Calculated properties

Compound  Symmetry  System  measured  Method  Result
In2AsP3O12  P63, #173  -  -  HSE06  calculated band gap 5.38 eV
PdPtAgHg  I4/mmm  -  -  r2SCAN  magnetic moment per atom 0.00 μB per atom
Cs3Lu3Hf2S10  Cm, #8  -  -  r2SCAN+rVV10  formation energy from the elements -2.07 eV per atom
ZnBe4S5  I-4, #82  temperature: 900, bands: hse06, carriers: holes, doping: 19  -  AMSET (r2SCAN's bands fitted to HSE06's, with spin-orbit coupling)  Fröhlich scattering fraction for holes in the impurity-free crystal at 900 K 88 %; inverse hole lifetime due to polar phonons in the impurity-free crystal at 900 K 232.6 per ps; AMSET-predicted p-type electrical conductivity at a carrier density of 10¹⁹ cm⁻³ and T = 900 K 13 S/cm; p-type Seebeck coefficient S (10¹⁹ cm⁻³, 900 K, AMSET) 540 uV/K
PdSeS  Pca21, #29  -  PdSeS (PdS2 type): band gap = 0.65 eV  HSE06  calculated band gap 1.16 eV
MgH2  Pa-3  -  -  HSE06  calculated band gap 3.61 eV
Rb3TlCl4  P4/mmm  -  -  r2SCAN+rVV10  static ε_r 13.5
Na2O2 (disodium peroxide)  I41/a, #88  -  Na2O2 (P-62m): volume = 12.48 Å³/atom (diffraction)  r2SCAN+rVV10  volume 14.0 Å3/atom
Rh3BeZnSi  P3m1, #156  -  -  r2SCAN  ρ(300 K) for 8 nm × 8 nm wire from r2SCAN 18.5 uOhm cm
Li2SnO3 (lithium metastannate)  C2/c, #15  -  -  r2SCAN  DOS effective mass of electrons m_de 0.40 m0; minimum directional electron effective mass 0.36 m0; m*_e along the heaviest axis 0.46 m0; splitting between the lowest and next conduction bands at the conduction band minimum 4.03 eV; DOS effective mass m_d* for holes 3.00 m0; hole effective mass in the lightest direction 1.26 m0
CuBeSi  P4/nmm  -  -  r2SCAN  crystallographic density D_x 4.82 g/cc; ΔE vs. competing phases 198 meV per atom; cohesion energy 4.01 eV per atom; electronic density of states at the Fermi level N(E_F) 0.22 per eV per atom
ordered Zr0.5Ti0.5N  R-3m, #166  -  -  PBEsol, fully quasi-harmonic  PBEsol orientation-averaged coefficient of linear thermal expansion α at 300 K in the full quasiharmonic approximation 7.4 ×10⁻⁶ K⁻¹
ThBeGe  P63/mmc, #194  -  -  PBEsol  ρ_ph(300 K) along the highest-conductivity axis, with SOC 11.64 uOhm cm; ratio of the largest to the smallest principal resistivity with spin-orbit coupling (SOC) 1.35; Ziman electron-phonon resistivity at 77 K with SOC 1.67 uOhm cm; relative temperature coefficient of the electron-phonon resistivity, d(ln ρ)/dT, at 300 K with spin-orbit coupling (SOC) 0.393 % per K; Drude electron collision time at 300 K with spin-orbit effects included 43.7 fs; unscreened plasma energy ħω_p (PBEsol, spin-orbit interaction included) 2.96 eV
KHSe  P4mm, #99  -  -  r2SCAN+rVV10  crystallographic density D_x 2.86 g/cc; cohesion energy 2.76 eV per atom
RbNaTe  P63/mmc, #194  -  -  the Wannier-Mott model (on r2SCAN's masses and permittivity)  Wannier-Mott exciton radius 14.7 Å; excitonic binding energy E_B from the Mott–Wannier model 0.116 eV
Ba3SnTa2O9  P63/m, #176  -  -  HSE06  calculated band gap 3.16 eV
Ba3AgAuO5  C2/c, #15  -  -  r2SCAN  formation energy from the elements -1.91 eV per atom
BaTeO3 (barium tellurite)  R3m, #160  -  -  r2SCAN  highest hole effective mass in any crystal direction 1.98 m0; splitting between the top two valence bands at the VBM 1.72 eV; minimum interband spacing to the next-higher band over near-edge electron states 0.00 eV; smallest separation ΔE_min to the next band for near-edge hole states 1.64 eV; energy separation between the CBM and the opposite-spin conduction band edge 0.00 eV; energy separation between the VBM and the opposite-spin valence band edge 0.00 eV
orthorhombic Sr2Si  Pnma  -  -  r2SCAN+rVV10  lowest optical phonon frequency at Γ 63 1/cm; max. Gamma-point phonon frequency (incl. LO/TO splitting) 257 1/cm; mean polar phonon frequency 126 1/cm
BaCaGe  P4/nmm, #129  -  -  r2SCAN+rVV10  calculated band gap 0.18 eV
B1 lanthanum monosulphide  -  -  resistivity = 30 μΩ cm (NaCl type)  r2SCAN  room-temperature resistivity 17.2 uOhm cm
Li4BeP2  P-4m2, #115  -  -  HSE06  calculated minimum direct energy gap 2.25 eV; crystallographic density D_x 1.87 g/cc; ΔE vs. competing phases 157 meV per atom
Ca8Si17O36F12  P2, #3  -  -  r2SCAN  crystallographic density D_x 2.83 g/cc; cohesion energy 6.19 eV per atom
PdAg2Cd  I4/mmm, #139  -  -  PBEsol  formation energy from the elements -0.17 eV per atom